DFT results

GeSiN2O (Cm) (under biaxial strain of +3% in the (001) plane, other dimensions fixed) was studied in PBE, where its mean in-plane stress, positive in tension equals 8.793 GPa.
Within MACE-MPA-0 (machine-learned potential), ZnCdMgO3 (P3m1) is found to have an elastic constant C44 of 20.13 GPa.
ZnMgPI (P3m1) (+0.8% (0001) biaxial strain) was studied in AM05 (remark: without LO-TO splitting), where its top optical phonon equals 392 cm⁻¹.
Experiment gives HfN (Fm-3m) a shear modulus of 202 GPa (cubic), a Young's modulus of 411 GPa (rock salt), a C11 of 679 GPa (295 K, neutron scattering) and a C12 of 119 GPa (rock salt). rock salt hafnium mononitride (Fm-3m) was studied in r2SCAN+rVV10, where its density of states within about 0.2 eV of the Fermi level equals 0.293 states/eV per atom, its mean Fermi velocity equals 11.26 10⁵ m/s, its shear modulus (Hill average) equals 170.8 GPa, its Young's modulus (Hill average) equals 429.8 GPa, its elastic constant C11 equals 644.3 GPa and its elastic constant C12 equals 122.9 GPa.
PtPdGe2 (Pmn21) (+2% uniaxial strain along [100]) was studied in PBE, where its lattice constant a equals 3.768 Å, its lattice constant b equals 5.772 Å, its lattice constant c equals 6.190 Å, its density equals 11.02 g/cm³, its mean distance to the nearest neighbour equals 2.511 Å and its shortest distance from Pd to its first shell of neighbours equals 2.504 Å.
beta-nickel monoaluminide (uniaxial [111] strain of +1%) was studied in PET-OMAD-S (machine-learned potential), where its lowest optical phonon at the zone centre (negative if imaginary) equals 282.8 cm⁻¹.
Within PW91, Ga2CuAuO4 (P-6m2) (remark: doubtful: it includes the strain energy of another functional's geometry) is found to have an energy of formation of -1.29 eV per atom.
Within rev-vdW-DF2, SnSi3C2Ge2 (Pmm2) (+3% biaxial strain in the (001) plane) is found to have a calculated band gap of 0.00 eV.
ZnGeSi2P4 (I-4) was studied in PBE, where its density equals 3.282 g/cm³, its mean distance to the nearest neighbour equals 2.311 Å, its lattice constant a equals 5.692 Å, its lattice constant c equals 9.934 Å and its mean distance from the Zn site to its 4 nearest neighbours equals 2.427 Å.
TiSnPb2O6 (P4mm) was studied in PBE, where its hole mass (harmonic mean over directions) equals 0.635 m_e and its energy relative to the P4/mmm structure equals -37.04 meV/atom.
When unstrained SiC (α, P63mc) is measured, the electron mass is 0.6 m_e (averaged effective mass). Within PBE, 24R-silicon carbide (R3m) (uniaxial [11-20] strain of -0.75%) is found to have a mean electron mass of 0.46 electron masses.
Within PBE+D3(BJ), Sn2TiSe6 (R-3) (-1% (0001) biaxial strain) is found to have a lattice constant a of 6.510 Å, a lattice constant c of 17.46 Å, a density of 5.902 g/cm³, a mean distance to the nearest neighbour of 2.611 Å, a shortest distance from Sn to its first shell of neighbours of 2.717 Å and a longest distance from Sn to its first shell of neighbours of 2.718 Å.
Within WC, ScGaO3 (R-3c) (remark: without LO-TO splitting) is found to have a top optical phonon of 641 cm⁻¹.
When KFeF3 (Pm-3m) is measured, the ordered moment is 4.42 μB (for Fe). Within LDA, perovskite potassium iron trifluoride is found to have a density of states within about 0.2 eV of the Fermi level of 0.741 states/eV per atom, a spin polarisation near the Fermi level of -100 % and a largest spin moment on one atom of 3.388 μB.
Experiment gives CuAl2 (I4/mcm) a formation enthalpy of -9.75 kcal/mol (298 K). fluorite-type CuAl2 (initialized in the I4/mmm phase) was studied in SCAN (remark: doubtful: it includes the strain energy of another functional's geometry), where its energy of formation equals -0.26 eV per atom.
Within RPBE, C3Si (P-4m2) (+2% biaxial strain in the (001) plane) is found to have an energy relative to the unstrained cell of 11.17 meV/atom and a mean in-plane stress, positive in tension of 10.68 GPa.